DFT results

With r2SCAN, we obtain for the (11-20) face of InHg2AgY4 (R-3m) (slab thickness = 10.3 Å) a mean NN distance of 3.118 Å, an extent of the slab's atomic coordinates along the surface normal of 8.495 Å and a minimum nearest-neighbour distance of 2.992 Å.
Calculations on the (010) face of Bi4PO4Cl (C2/m) (slab thickness = 5.7 Å) with PBEsol yield an E_surf of 0.66 J m-2.
Calculations on WSSe (P3m1) with HSE06@PBE yield a calculated direct band gap of 1.720 eV. When WSSe (alloy, P63/mmc) is measured, the optical gap is 1.77 eV (1 layer, micro-photoluminescence peak).
With PBE, we obtain for the (100) face of Pt2GeSi (Pmma) (slab thickness = 9.9 Å) an electronic density of states near the Fermi level (within about 0.2 eV) of 0.185 states/eV per atom.
With PBE, we obtain for Ag substituting for Cd (site 2 of 6) in Cd2SSe (P3m1) (16.7% Ag) a calculated energy gap between occupied and unoccupied states of 0.000 eV.
Calculations on Sn4Se5S3 (Cm) with PBE+D3(BJ) (remark: doubtful) yield an electron effective mass of 0.41 mₑ.
Calculations on the (11-20) face of Hg3S2Te (P3m1) (slab thickness = 6.6 Å) with r2SCAN yield an E_vac − E_CBM of 4.47 eV.
With MACE-MPA-0 (machine-learned potential), we obtain for Al3Ba3SiGe2 (R32) a mean atomic volume of 28.1 Å^3/atom.